DFT results

ordered Hf$_{0.25}$Ti$_{0.75}$O$_{2}$ in C222, no. 21 / PBEsol / volume: 12 Å³ per atom
NbPO$_{5}$ in C2/c, no. 15 / LAK / calculated smallest direct gap: 3.366 eV
Si$_{8}$GeCSn$_{6}$ in Cm, no. 8, uniaxial [001] strain of +2.4% / PBE / longest distance from C to its first shell of neighbours: 2.352 Å / mean transverse strain: -0.777 %
NiAl7 in C2/m, -2.25% biaxial strain in the (001) plane / MACE-MPA-0 (machine-learned potential) / volume: 15 Å³ per atom
In$_{2}$TlGaTe$_{4}$ in I222, no. 23, biaxial ε$_{∥}$ = -1.2%, (100) plane / LDA / calculated band gap: 0.0 eV
PdAu$_{7}$ in Cmmm, no. 65, uniaxial [100] strain of -2% / PBEsol / lattice constant a: 5.665 Å / lattice constant b: 16.35 Å / lattice constant c: 2.915 Å / density: 18.27 g/cm³ / mean distance to the nearest neighbour: 2.814 Å / shortest distance from Au to its first shell of neighbours: 2.796 Å
Ti$_{2}$CdPb in Pmmm, no. 47, biaxial ε$_{∥}$ = +0.75%, (001) plane / WC / density of states within about 0.2 eV of the Fermi level: 0.837 states/eV per atom / mean Fermi velocity: 3.150 10⁵ m/s / energy relative to the unstrained cell: 1.258 meV/atom / mean in-plane stress, positive in tension: 1.243 GPa
wurtzite CdSe in P63mc, +1.6% biaxial strain in the (0001) plane / PBEsol / lowest optical phonon at the zone centre (negative if imaginary): 33.85 cm⁻¹
SnSiO4 in Cmmm, +1.5% biaxial strain in the (001) plane, other dimensions held / SevenNet-0+D3(BJ) (machine-learned potential) / energy relative to the unstrained cell: 7.286 meV/atom / mean in-plane stress, positive in tension: 7.433 GPa
WTi3Si2Ta2 in Pm / MACE-MPA-0 (machine-learned potential) / energy of formation: -0.2 eV per atom
Hf3SSe5 in R3, +0.5% biaxial strain in the (0001) plane / SCAN / mean electron mass: 0.52 electron masses
Ba$_{2}$FeNbO$_{6}$ in Amm2, no. 38 / PBE / lattice constant a: 8.474 Å / lattice constant b: 5.719 Å / lattice constant c: 5.723 Å / density: 6.219 g/cm³ / mean distance to the nearest neighbour: 2.145 Å
ordered W$_{0.5}$Mo$_{0.5}$ in R3, no. 146, biaxial ε$_{∥}$ = -3.6%, (10$\bar{1}$0) plane / AM05 / density of states within about 0.2 eV of the Fermi level: 0.529 states/eV per atom
BaSrTi$_{2}$O$_{6}$ in Pmm2, no. 25 / PBEsol / lattice constant a: 3.928 Å / lattice constant b: 7.852 Å / lattice constant c: 3.966 Å / density: 5.656 g/cm³ / mean distance to the nearest neighbour: 2.080 Å / shortest distance from Ba to its first shell of neighbours: 2.758 Å
GeTe in P6$_{3}$mc, no. 186 / r²SCAN / volume: 34 Å³ per atom [observed: GeTe (Fm-3m): volume = 27.16 Å³/atom (diffraction)]
MoReSn$_{2}$S$_{8}$ in Pmm2, no. 25, uniaxial [001] strain of +1% / LAK / density of states within about 0.4 eV of the Fermi level: 0.258 states/eV per atom
MgPb3O4 in P4mm / LDA / volume: 17 Å³ per atom
Hf3ZrN4 in Pm-3m / PBEsol / volume: 11 Å³ per atom
ordered Sn$_{0.2}$Si$_{0.8}$C in P3m1, no. 156, uniaxial [11$\bar{2}$0] strain of +4.5% / PBE+D3(BJ) / volume: 12 Å³ per atom
2H-Ag, biaxial ε$_{∥}$ = +3%, (0001) plane / PBEsol (remark: without LO-TO splitting) / top optical phonon: 177 cm⁻¹
6H-SiC in P6$_{3}$mc, no. 186, biaxial ε$_{∥}$ = +1.2%, (11$\bar{2}$0) plane / GFN1-xTB (tight binding) / hole mass (harmonic mean over directions): 1.032 m_e [observed: unstrained SiC (6H, P63mc): hole mass = 1 m_e]
Co$_{2}$Pd in P$\bar{3}$m1, no. 164, biaxial ε$_{∥}$ = -1%, (0001) plane / PBE / net moment: 1.2 μB per atom
IrCo$_{5}$ in Cmmm, no. 65, uniaxial [100] strain of -3% / PBEsol / calculated band gap: 0.0 eV
AlGa$_{3}$B$_{4}$N$_{4}$P$_{4}$ in P$\bar{6}$m2, no. 187 / PET-OMAD-S+D3(BJ) (machine-learned potential) / bulk modulus: 108 GPa